Simulation summary

Task: estimate the DFT-PBEsol result for D019 Fe3Ga [P63/mmc, no. 194] (+1.6% biaxial strain in the (10-10) plane, other dimensions held).
Answer: mean density of states in a window of roughly ±0.2 eV centred on EF 0.676 states/eV per atom, spin polarization P close to the Fermi level -12.11 %, largest single-site spin moment (m_max) 2.265 Bohr magnetons, strain energy per atom 6.504 meV per atom and direction-averaged in-plane stress σip (positive for tension) 5.867 GPa
In the lab, unstrained Fe3Ga (Fm-3m) shows an ordered moment of 1.7 μB (for Fe).

Task: estimate the MACE-MPA-0 (machine-learned potential) result for cubic GaNbO4 (gallium orthoniobate) [F-43m, no. 216].
Answer: formation energy -2.39 eV atom⁻¹